- rock-salt RbCl (space group Fm-3m): revPBE elastic constant C33 22.9 GPa, elastic constant C44 5.3 GPa, elastic constant C66 5.3 GPa; vs lab value: C44 = 4.8 GPa (rocksalt)
- rutile-type NiF2: BEEF-vdW elastic constant C33 187 GPa, elastic constant C44 39.4 GPa, elastic constant C66 81.2 GPa; vs lab value: C33 = 220.8 GPa (300 K, ultrasonic pulse superposition), C44 = 46.5 GPa (300 K, ultrasonic pulse superposition), C66 = 99.4 GPa (300 K, ultrasonic pulse superposition)
- orthorhombic VInO4: optB88-vdW elastic constant C33 140 GPa, elastic constant C44 44.1 GPa, elastic constant C66 33.7 GPa
- CdSiP2 (space group I-42d): HSE06+D3 elastic constant C33 117 GPa, elastic constant C44 59.5 GPa, elastic constant C66 56.6 GPa
- spinel Ga2ZnO4 (space group Fd-3m): vdW-DF2 elastic constant C33 207 GPa, elastic constant C44 102 GPa, elastic constant C66 102 GPa
- cubic perovskite MgKF3: r²SCAN elastic constant C33 149 GPa, elastic constant C44 50.2 GPa, elastic constant C66 50.2 GPa; vs lab value: C44 = 49.83 GPa
- dwornikite (NiSO4·H2O): revPBE elastic constant C33 80.5 GPa, elastic constant C44 29.6 GPa, elastic constant C66 32.4 GPa
- sphalerite-type CdTe: rVV10 elastic constant C33 46.1 GPa, elastic constant C44 17.1 GPa, elastic constant C66 17.1 GPa; vs lab value: C44 = 19.9 GPa (cubic, single crystal)
- rock-salt HfN (space group Fm-3m): r2SCAN+rVV10 elastic constant C33 630 GPa, elastic constant C44 126 GPa, elastic constant C66 126 GPa; vs lab value: C44 = 150 GPa (rock salt)
- Pb2KCl5 (space group P21/c): HSE06+D3 (remark: it relaxed far from the starting structure) elastic constant C33 41.5 GPa, elastic constant C44 13.9 GPa, elastic constant C66 17.2 GPa
- InCuTe2 (space group I-42d): B3LYP elastic constant C33 57.1 GPa, elastic constant C44 28.3 GPa, elastic constant C66 28.3 GPa
- dhcp La: optB86b-vdW elastic constant C33 59.4 GPa, elastic constant C44 15.6 GPa, elastic constant C66 16.9 GPa
- rock-salt RbBr (space group Fm-3m): PBEsol elastic constant C33 33.4 GPa, elastic constant C44 4.0 GPa, elastic constant C66 4.0 GPa; vs lab value: C44 = 3.9 GPa (rock-salt, single crystal, 300 K)
- nantokite (CuCl): HSEsol elastic constant C33 64.6 GPa, elastic constant C44 17.3 GPa, elastic constant C66 17.3 GPa; vs lab value: C44 = 13.6 GPa (nantokite)
- Ti2CS MAX phase: PBEsol elastic constant C33 381 GPa, elastic constant C44 180 GPa, elastic constant C66 126 GPa
- ZrGeO4 (space group I41/a): PBE0 elastic constant C33 325 GPa, elastic constant C44 80.7 GPa, elastic constant C66 111 GPa
- Ca2N (space group R-3m): r2SCAN+D3 elastic constant C33 61.7 GPa, elastic constant C44 3.7 GPa, elastic constant C66 39.9 GPa
- euclase (BeAlSiO5H): vdW-DF3-opt2 elastic constant C33 308 GPa, elastic constant C44 103 GPa, elastic constant C66 76.8 GPa
- VTbO4 (space group I41/amd): PBE+U elastic constant C33 296 GPa, elastic constant C44 44.5 GPa, elastic constant C66 17.4 GPa; vs lab value: C66 = 13.1 GPa
- β-FeB: HSE06 elastic constant C33 313 GPa, elastic constant C44 133 GPa, elastic constant C66 142 GPa
- Th3P4-type Hf3N4: PBE0 elastic constant C33 425 GPa, elastic constant C44 121 GPa, elastic constant C66 121 GPa
- Mg10Si3O18H4 (space group Pnn2): vdW-DF2 elastic constant C33 256 GPa, elastic constant C44 77.7 GPa, elastic constant C66 76.2 GPa
- sylvanite (AuAgTe4): OFR2 elastic constant C33 87.0 GPa, elastic constant C44 17.3 GPa, elastic constant C66 29.0 GPa
- face-centered cubic Al: LDA elastic constant C33 124 GPa, elastic constant C44 36.6 GPa, elastic constant C66 36.6 GPa; vs lab value: C44 = 28.5 GPa (cubic, single crystal, 298 K)